{"compound": "CoB2O4", "space_group": "C2/c", "method": "PET-OMat-S (machine-learned potential)", "remark": "not the ground state", "mean atomic volume [Å³/atom]": 8.1}
{"compound": "FeAuBi3", "space_group": "P21/m, #11", "method": "PET-OMat-S (machine-learned potential)", "mean atomic volume [Å³/atom]": 25.7}
{"compound": "VSn3Se8", "space_group": "P2/m", "method": "HSE06+D3(BJ)", "remark": "doubtful: it relaxed to a cell whose proportions differ from the given one's by over 8%", "calculated E_g [eV]": 0.00}
{"compound": "A15 V3Ge", "system": "-2.4% uniaxial strain along [110]", "experiment": "unstrained V3Ge (Pm-3n): volume 13.48 Å³/atom (diffraction)", "method": "SevenNet-0 (machine-learned potential)", "mean atomic volume [Å³/atom]": 13.5}
{"compound": "L21 MnCu2Sb", "method": "TM", "average DOS within approximately ±0.2 eV of the Fermi level [states/eV per atom]": 0.439, "mean carrier speed at the Fermi energy [10⁵ m/s]": 4.546, "spin polarisation in the vicinity of the Fermi level [%]": -34.50, "highest spin magnetic moment among all atomic sites [μ_B]": 3.608}
{"compound": "scheelite-type scandium orthovanadate", "space_group": "I41/a, #88", "system": "-1% biaxial strain in the (110) plane", "experiment": "unstrained ScVO4 (I41/amd): optical gap 3.49 eV (77 K, lowest band of the luminescence excitation spectrum)", "method": "TASK", "calculated minimum direct energy gap [eV]": 3.014}
{"compound": "CaCu2GaAl", "space_group": "I-4m2", "method": "PBEsol+D3(BJ)", "mean atomic volume [Å³/atom]": 16.6}
{"compound": "Cu2AlBS4", "space_group": "I-4, #82", "system": "+1.6% biaxial strain in the (001) plane", "method": "optB88-vdW", "mean atomic volume [Å³/atom]": 16.8}